Compound	Symmetry	Case	measured	Theory	Remark	Result
Cl1 O4 Sm1 Y2	P4/mmm	-	-	GGA-PBE	-	ΔE<sub>f</sub> -3.1 eV atom⁻¹
Ge1 Si7	P-43m	-	-	GFN1-xTB (tight binding)	-	G<sub>H</sub> 44.35 GPa; VRH-averaged elastic modulus E 112.7 GPa; second-order elastic constant C<sub>11</sub> 125.5 GPa; second-order elastic constant C<sub>12</sub> 60.21 GPa; second-order elastic constant C<sub>44</sub> 54.48 GPa; Poisson's ratio (Hill) 0.271
hafnium titanium aluminum carbide (Hf<sub>3</sub>TiAl<sub>2</sub>C<sub>2</sub>)	P-6m2	-	-	PET-MAD-S 1.6 (machine-learned potential)	-	polycrystalline shear wave velocity 3.604 km/s; Debye temperature derived from elastic moduli 470.9 K
europium samarium sulfide (EuSm<sub>2</sub>S<sub>4</sub>)	I-42d	-	-	PBE+U	-	unit-cell parameter a 8.600 Å; c 8.573 Å
C1 Na2 Se1 Zn2	P4mm	-	-	PET-OMat-S (machine-learned potential)	-	mean atomic volume 18 Å^3/atom
γ-CuI	-	-	volume 27.74 Å³/atom (diffraction)	optB88-vdW	-	mean atomic volume 28 Å^3/atom
titanium bromide (TiBr<sub>2</sub>)	-	atomically thin sheet, +2.4% uniaxial strain along a shortest lattice vector, other dimensions held	-	r²SCAN	-	theoretical band gap 0.2 eV
Fe3Ni5	Pmm2	+1% biaxial strain in the (001) plane	-	MEAM (force field)	-	strain energy 2.044 meV/atom; direction-averaged in-plane stress σ<sub>ip</sub> (positive for tension) 2.865 GPa
lithium lead silicide (Li<sub>2</sub>PbSi)	P6<sub>3</sub>/mmc	-	-	revPBE	without LO-TO splitting	maximum zone-center phonon frequency (no LO-TO splitting) 334 1/cm
hafnium nickel silicide (Hf<sub>3</sub>Ni<sub>2</sub>Si<sub>3</sub>)	Cmcm	-	-	WC	-	electronic DOS in a window of about ±0.4 eV centered on the Fermi energy 0.503 states/eV per atom
orthorhombic CrVO4	Cmcm	-1% uniaxial strain along [001]	-	GGA-PBE	-	average electron effective mass 1.96 m0
hexagonal La2O3	P-3m1	-	La2O3 (C-form, Ia-3): optical gap 5.6 eV (film, onset of strong absorption, UV absorption edge)	r²SCAN	-	theoretical minimum direct band gap 4.345 eV
Al$_{2}$GaInN$_{4}$	#111	-	-	GGA-PBEsol	-	crystallographic density D<sub>x</sub> 5.169 g cm⁻³; mean NN distance 1.945 Å; unit-cell parameter a 4.562 Å; c 4.546 Å; ⟨d<sub>NN</sub>⟩ (In site, 4-fold coordination) 2.113 Å
face-centered cubic Pd	-	-	-	rSCAN	-	electronic DOS in a window of about ±0.2 eV centered on the Fermi energy 2.079 states/eV per atom; ⟨v<sub>F</sub>⟩ 2.867 10⁵ m/s
Au3Zn	Pm-3m	-	-	GGA-PBEsol	-	electronic DOS in a window of about ±0.2 eV centered on the Fermi energy 0.320 states/eV per atom; ⟨v<sub>F</sub>⟩ 9.726 10⁵ m/s; G<sub>H</sub> 22.04 GPa; VRH-averaged elastic modulus E 63.19 GPa; second-order elastic constant C<sub>11</sub> 176.7 GPa; second-order elastic constant C<sub>12</sub> 150.3 GPa
NiCu	Pmmn	-	-	LDA	doubtful: it includes the strain energy of another functional's geometry	configurational energy (P-6m2 ordering taken as zero) 10.28 meV/atom
N2 Si1 Zn1	P3m1	-	-	WC	-	theoretical minimum direct band gap 0.629 eV
copper lead oxide (Cu<sub>5</sub>Pb<sub>2</sub>O<sub>6</sub>)	P-31m	on the lattice of Ag5Pb2O6	-	GGA-PBE	-	mean NN distance 2.024 Å; mean distance between the Cu site and its first-shell neighbors 1.940 Å
β-quartz SiO<sub>2</sub>	-	+1.5% uniaxial strain along [1-100]	unstrained SiO2 (P6222): volume 13.23 Å³/atom (diffraction)	non-SCC DFTB (tight binding)	-	mean atomic volume 13 Å^3/atom
Al2PAs	Pmn21	on the lattice of Ga2PAs	-	revPBE+D3(BJ)	-	harmonic average of the effective mass of holes over crystal directions 0.356 m0
gallium niobium oxide (GaNbO<sub>4</sub>)	P2<sub>1</sub>/c	-	-	HSE06@PBE	-	theoretical minimum direct band gap 4.280 eV
Fe1 S2 Sb1 Te2	P-6m2	-	-	rev-vdW-DF2	-	net magnetization 0.2 μB/atom
B1 Nb1 Si1 Zr1	R3m	on the lattice of ZrNbCSi	-	PW91	-	theoretical band gap 0.0 eV
tin germanide (SnGe<sub>7</sub>)	Cm	-2% biaxial strain in the (001) plane	-	CHGNet 0.3.0 (machine-learned potential)	-	strain energy 1.315 meV/atom; direction-averaged in-plane stress σ<sub>ip</sub> (positive for tension) -0.353 GPa